At the PBEsol level, orthorhombic Ti6CrSb2 (space group Amm2) (under 9 GPa) shows a cell volume per atom of 16 A^3/atom.
At the r2SCAN level, Cu4PtAl5 (space group P4/mmm) shows a cell volume per atom of 13 A^3/atom.
According to r2SCAN, tetragonal potassium pentachlorooxomolybdate(V) (space group I4mm) (uniaxial strain ∥ [100]: -3%) has a cell volume per atom of 25 A^3/atom. When unstrained K2MoOCl5 (Pnma) is measured, the volume is 25.21 Å³/atom (diffraction).
At the PBEsol level, rhombohedral Sc4AgNi2Cd (space group R-3m) shows a cell volume per atom of 18 A^3/atom.
At the MACE-MPA-0 (machine-learned potential) level, orthorhombic Ni2AlB2 (space group Cmmm) shows a cell volume per atom of 9 A^3/atom.
At the HSE06 level, rhombohedral BiInCl6 (space group R-3) shows a cell volume per atom of 28 A^3/atom.
According to PET-OMAD-S (machine-learned potential), ZrTe (space group P-6m2) has a cell volume per atom of 23 A^3/atom. In experiments on it, the volume is 23.63 Å³/atom (diffraction).
According to r2SCAN+D3(BJ), rhombohedral Ti3Se5Te (space group R3) has a cell volume per atom of 23 A^3/atom.
At the PET-OMat-S (machine-learned potential) level, PtSn4-type IrSn4 (uniaxial strain ∥ [001]: -1%) shows a cell volume per atom of 24 A^3/atom. As measured, unstrained IrSn4 (I41/acd) has a volume of 22.66 Å³/atom (diffraction).
At the EAM (force field) level, tetragonal FePd3 (space group I4/mmm) shows a cell volume per atom of 14 A^3/atom.
According to SevenNet-l3i5 (machine-learned potential), orthorhombic Mn3Fe2Co2 (space group Fmmm) (under 6 GPa) has a cell volume per atom of 11 A^3/atom.
At the EAM (force field) level, rhombohedral PdPt6 (space group R-3m) shows a cell volume per atom of 16 A^3/atom.
According to BEEF-vdW, cubic Ba2ZnSeO6 (space group Fm-3m) (uniaxial strain ∥ [001]: +2.4%) has a cell volume per atom of 13 A^3/atom.
At the HSE06 level, Gd2S3-type scandium sesquioxide shows a cell volume per atom of 10 A^3/atom. In experiments on Sc2O3 (Ia-3), the volume is 11.92 Å³/atom (diffraction).
According to r2SCAN, tetragonal Zn2Hg3Te5 (space group I-4m2) has a cell volume per atom of 33 A^3/atom.
At the HSE06 level, vacancy-ordered double perovskite cesium hexabromotellurate(IV) (space group Fm-3m) (uniaxial strain ∥ [001]: +1.5%) shows a cell volume per atom of 39 A^3/atom. Experimentally, unstrained Cs2TeBr6 (Fm-3m) has a volume of 35.85 Å³/atom (diffraction).
According to PET-OMat-S (machine-learned potential), orthorhombic CuAl (space group Cmcm) has a cell volume per atom of 14 A^3/atom. In the lab, CuAl (C2/m) shows a volume of 14.03 Å³/atom (diffraction).
At the r2SCAN+D3(BJ) level, orthorhombic mercury monoxide shows a cell volume per atom of 16 A^3/atom. As measured, it has a volume of 16.07 Å³/atom (diffraction).
At the PBEsol level, cubic Pb6SiO8 (space group F-43m) shows a cell volume per atom of 20 A^3/atom.
At the PBEsol level, hexagonal dizirconium silicide (space group P-62m) shows a cell volume per atom of 19 A^3/atom. When Zr2Si (I4/mcm) is measured, the volume is 19.39 Å³/atom (diffraction).
According to HISS, tetragonal Ta6WPd (space group I4/mmm) has a cell volume per atom of 17 A^3/atom.
According to r2SCAN, trigonal HfZr3Sb2P2 (space group P3m1) (-0.5% isotropic strain within the (10-10) plane) has a cell volume per atom of 21 A^3/atom.
According to PET-OMat-S (machine-learned potential), SrCu3Ge4O12 (space group Im-3) (+2% biaxial strain in the (001) plane) has a cell volume per atom of 10 A^3/atom.
At the r2SCAN level, orthorhombic La2YMn4Sn4 (space group Immm) (remark: not the ground state) shows a cell volume per atom of 24 A^3/atom.
According to HSE06, triclinic LiCd2GaSe3S (space group P1) has a cell volume per atom of 25 A^3/atom.
According to r2SCAN+D3(BJ), monoclinic C10H9BrClNO2 (space group P21) has a cell volume per atom of 10 A^3/atom. Measurements on C10H9BrClNO2 (P21) find a volume of 10.69 Å³/atom (110 K, diffraction).
According to HSEsol+SOC, orthorhombic TiNiGe4 (space group F222) has a cell volume per atom of 15 A^3/atom.
At the PET-OMat-S (machine-learned potential) level, Nb6Co7 μ phase shows a cell volume per atom of 14 A^3/atom.
At the PBEsol level, monoclinic Mg2Ge2S3Se (space group C2/m) shows a cell volume per atom of 19 A^3/atom.
At the PBEsol level, orthorhombic TiAl2 (space group Cmmm) (+0.75% isotropic strain within the (100) plane) shows a cell volume per atom of 16 A^3/atom. Measurements on unstrained TiAl2 (Cmmm) find a volume of 16.09 Å³/atom (diffraction).
According to PBEsol, tetragonal In3P2As (space group I4/mmm) has a cell volume per atom of 21 A^3/atom.
At the r2SCAN+D3(BJ) level, triclinic C4H8N2O2Se (space group P-1) shows a cell volume per atom of 10 A^3/atom.